First-principles data

InGaAl2O6 (space group R3) was studied in PBEsol (remark: doubtful: it includes the strain energy of another functional's geometry), where its alloy formation enthalpy from the R32 parent compounds GaAlO3 and InAlO3 equals 3.420 meV per atom.

Within PBE, a (010) film of Al2GaAs3 (~12 Å thick ({110} of the parent cubic lattice), outermost As replaced by Sb) is found to have an electron affinity (EA) of 4.0 eV.

A neutral missing zirconium atom (VZr) (11-fold site) in Ni2In-type AlZr2 (36-site supercell) was studied in PBEsol, where its mean radial shift ⟨Δr⟩ of the defect's first neighbours (negative if inward) equals -0.078 Å and its maximum displacement of a host atom from its unrelaxed position equals 0.117 Å.

The (110) surface of NbNi2Al (space group Fm-3m) (4.2 Å film) was studied in PBEsol, where its surface energy per unit area equals 2.1 J m⁻².

Within PBE+D3, Si2GeO6 (space group C222) (remark: doubtful: the cell and its end members may not have kept one structure) is found to have an alloy formation enthalpy from the P6222 parent compounds SiO2 and GeO2 of 3.108 meV per atom.

Within LDA, CSi3 (space group P3m1) (remark: doubtful: it includes the strain energy of another functional's geometry) is found to have a ΔH_f of 0.3 eV atom⁻¹.

Neutral fluorine at an interstitial site (F_i) in rutile titanium dioxide (space group P42/mnm) (24-site supercell) was studied in PBEsol, where its total magnetic moment per cell equals 1 Bohr magnetons and its largest atomic spin magnetic moment equals 0.393 Bohr magnetons.

PdF4 (palladium tetrafluoride) (space group I41md) was studied in HSE06@PBE, where its computed bandgap equals 2.8 eV.

Within PBE+D3(BJ), MoReS2Te2 (space group Cm) is found to have a ΔH_f of -0.4 eV atom⁻¹.

Within r2SCAN, the (11-20) surface of MoTiC2 (space group R-3m) (film 7.6 angstroms in thickness) is found to have a nearest-neighbor distance averaged over all atoms of 2.086 Å, a film thickness t from the outermost nuclear positions of 6.177 Å and a minimum atomic pair distance r_min of 2.007 Å.

Within r2SCAN, Sr2GaSbO6 (space group I4/m) is found to have a computed minimum vertical band gap of 2.248 eV.

Within PBE, the (010) surface of NiPtGe2 (space group P21/m) (film 5.5 angstroms in thickness) is found to have a work function of 4.6 eV.

The (100) surface of Mo5Ti (space group P2/m) (film 8.2 angstroms in thickness) was studied in PBEsol, where its nearest-neighbor distance averaged over all atoms equals 2.564 Å, its film thickness t from the outermost nuclear positions equals 6.803 Å and its minimum atomic pair distance r_min equals 2.443 Å.

A sheet of ordered W0.5Mo0.5SeTe (space group Cm) (2 ML) was studied in HSE06@PBE, where its ionization potential (IP) equals 5.0 eV.

ordered In0.6Ga0.4P0.6As0.4 (space group Cm) was studied in LAK, where its computed max. energy gap near E_F equals 0.686 eV and its computed E_LUMO − E_HOMO equals 0.686 eV.

NaI (sodium iodide) (space group F-43m) was studied in PBE, where its VRH shear modulus G equals 2.01 GPa, its aggregate Young's modulus Y (VRH) equals 5.67 GPa, its C11 equals 12.25 GPa, its C12 equals 10.29 GPa and its C44 equals 3.22 GPa. In the lab, NaI (Fm-3m) shows a shear modulus of 8.5 GPa (polycrystal, 298 K) and a Young's modulus of 22 GPa.

Within SCAN, a neutral scandium-on-indium antisite defect (ScIn) in ordered Sc0.75In0.25N (space group I4/mmm) (vs. pure elements, 32 atoms/cell) (remark: doubtful: it includes the strain energy of another functional's geometry) is found to have a formation energy of -4.9 eV.

thorite (thorium silicate) was studied in r2SCAN, where its mean atomic volume equals 13 Å^3/atom. Experimentally, ThSiO4 (I41/amd) has a volume of 13.39 Å³/atom (diffraction).

Within PBEsol, the (010) surface of gamma-yttrium disilicate (space group P21/c) (film 16.2 angstroms in thickness) is found to have an electron affinity (EA) of 2.3 eV.

The (11-20) surface of ZnHgCdSe3 (space group P3m1) (film 6.4 angstroms in thickness) was studied in PBE, where its computed minimum vertical band gap equals 1.229 eV.

Within r2SCAN, alpha-thorium disilicide is found to have an electronic density of states near the Fermi level (within about 0.4 eV) of 0.641 states/eV per atom.

The (100) surface of GaScO3 (space group C2/m) (film 12.7 angstroms in thickness) was studied in PBE, where its ionization potential (IP) equals 6.5 eV.

Within r2SCAN, the (100) surface of SnTiSr2O6 (space group I4/m) (film 11.2 angstroms in thickness) is found to have an ionization potential (IP) of 6.5 eV.

Within r2SCAN, substitutional bismuth on the germanium site (BiGe) in Al2YGe2 (space group P-3m1) (site fraction 1/12) is found to have an electronic density of states near the Fermi level (within about 0.4 eV) of 0.311 states/eV per atom.